[PET-MAD-S 1.6 (machine-learned potential)] AuTe2S [Cm, monoclinic] (remark: without LO-TO splitting): top optical phonon = 250 cm-1
[DFT-r2SCAN] LaNi3Cu2 [P6/mmm], -1.2% biaxial strain in the (0001) plane (remark: without LO-TO splitting): top optical phonon = 291 cm-1
[DFT-PBEsol] MgCaCs2F6 [Fm-3m, cubic] (remark: without LO-TO splitting): top optical phonon = 422 cm-1
[DFT-PBEsol] GeO2 [Pna21], -0.5% uniaxial strain along [100] (remark: without LO-TO splitting): top optical phonon = 912 cm-1; vs experiment: unstrained GeO2 (rutile-type, P42/mnm): highest zone-centre phonon 873 cm⁻¹ (300 K, micro-Raman spectroscopy)
[DFT-PBEsol] In2O3 [C2/m, monoclinic], same cell size and shape as Sc2O3 (remark: without LO-TO splitting): top optical phonon = 739 cm-1; vs experiment: unstrained In2O3 (cubic bixbyite, Ia-3): highest zone-centre phonon 628 cm⁻¹ (powder, 300 K, Raman scattering)
[DFT-HSE06] RbRhTe2 [R-3m] (remark: without LO-TO splitting): top optical phonon = 208 cm-1
[r2SCAN+D3(BJ)-ATM] HfBaF6 [R-3m, rhombohedral] (remark: without LO-TO splitting): top optical phonon = 611 cm-1
[DFT-PBEsol] Al2BiLaO6 [R3, rhombohedral] (remark: without LO-TO splitting): top optical phonon = 735 cm-1
[PET-OMat-S (machine-learned potential)] Y2ScCu [P4mm] (remark: without LO-TO splitting): top optical phonon = 167 cm-1
[PET-OMat-S (machine-learned potential)] kesterite SnZnCuAgSe4 (remark: without LO-TO splitting): top optical phonon = 202 cm-1
[r2SCAN+rVV10] PbGeS2 [Amm2, orthorhombic] (remark: without LO-TO splitting): top optical phonon = 338 cm-1
[DFT-r2SCAN] W2VNb [P4/mmm, tetragonal] (remark: without LO-TO splitting): top optical phonon = 320 cm-1
[EAM (force field)] AgPd [P-6m2, hexagonal] (remark: without LO-TO splitting): top optical phonon = 189 cm-1
[r2SCAN+rVV10] AuTlBr4 [C2/m] (remark: without LO-TO splitting): top optical phonon = 243 cm-1
[PET-OMAD-S (machine-learned potential)] ordered In0.8Ga0.2As0.8Sb0.2 [I-4m2, tetragonal], (001) plane strained biaxially by +1.5%, remaining dimensions unchanged (remark: without LO-TO splitting): top optical phonon = 223 cm-1
[DFT-PBEsol] WNa3O3F3 [R3, rhombohedral], under uniaxial strain of -1.2% in the [0001] direction (remark: without LO-TO splitting): top optical phonon = 914 cm-1
[DFT-r2SCAN] GaZnPS [R3m, rhombohedral] (remark: without LO-TO splitting): top optical phonon = 375 cm-1
[DFT-r2SCAN] Rb2PdF3Cl [Amm2] (remark: without LO-TO splitting): top optical phonon = 507 cm-1
[PET-OMat-S (machine-learned potential)] PbSi4C4Sn [P3m1, trigonal], same cell size and shape as GeSi4C4Sn (remark: without LO-TO splitting): top optical phonon = 917 cm-1
[DFT-HSE06] Ga2CuPt [I-4m2, tetragonal] (remark: without LO-TO splitting): top optical phonon = 202 cm-1
[DFT-HSE06] HgZn3SSe3 [Cm] (remark: without LO-TO splitting): top optical phonon = 291 cm-1
[DFT-PBEsol] FeRhCo4 [Amm2] (remark: without LO-TO splitting): top optical phonon = 261 cm-1
[DFT-PBEsol] Hf4TaW3Si4 [I-42m], -2.25% biaxial strain in the (001) plane (remark: without LO-TO splitting): top optical phonon = 390 cm-1
[PET-OMat-S (machine-learned potential)] CaPb2SnTe4 [P2/m], +2.4% uniaxial strain along [001] (remark: without LO-TO splitting): top optical phonon = 156 cm-1
[rVV10] NiTe5 [Cmmm, orthorhombic], at 1.5 GPa (remark: without LO-TO splitting): top optical phonon = 194 cm-1
[DFT-PBEsol] Al2CuW [I4/mmm, tetragonal] (remark: without LO-TO splitting): top optical phonon = 385 cm-1
[PET-OMAD-S (machine-learned potential)] BaAu [P63/mmc] (remark: without LO-TO splitting): top optical phonon = 148 cm-1
[DFT-HSE06] Al2Co3V [P4/mmm, tetragonal], same cell size and shape as VCo3Ga2 (remark: without LO-TO splitting): top optical phonon = 378 cm-1
[PET-OMAD-S (machine-learned potential)] NaCl-type SrO (remark: without LO-TO splitting): top optical phonon = 196 cm-1; vs experiment: highest zone-centre phonon 227 cm⁻¹ (infrared dielectric response)
[DFT-PBEsol] CuRh5 [P4/mmm, tetragonal], at 12 GPa (remark: without LO-TO splitting): top optical phonon = 284 cm-1
[DFT-r2SCAN] Li2O [P42/mnm, tetragonal] (remark: without LO-TO splitting): top optical phonon = 713 cm-1; vs experiment: Li2O (antifluorite, Fm-3m): highest zone-centre phonon 520 cm⁻¹ (powder, Raman spectroscopy)
[DFT-r2SCAN] Al2InNAs2 [Cm, monoclinic], at 8 GPa (remark: without LO-TO splitting): top optical phonon = 691 cm-1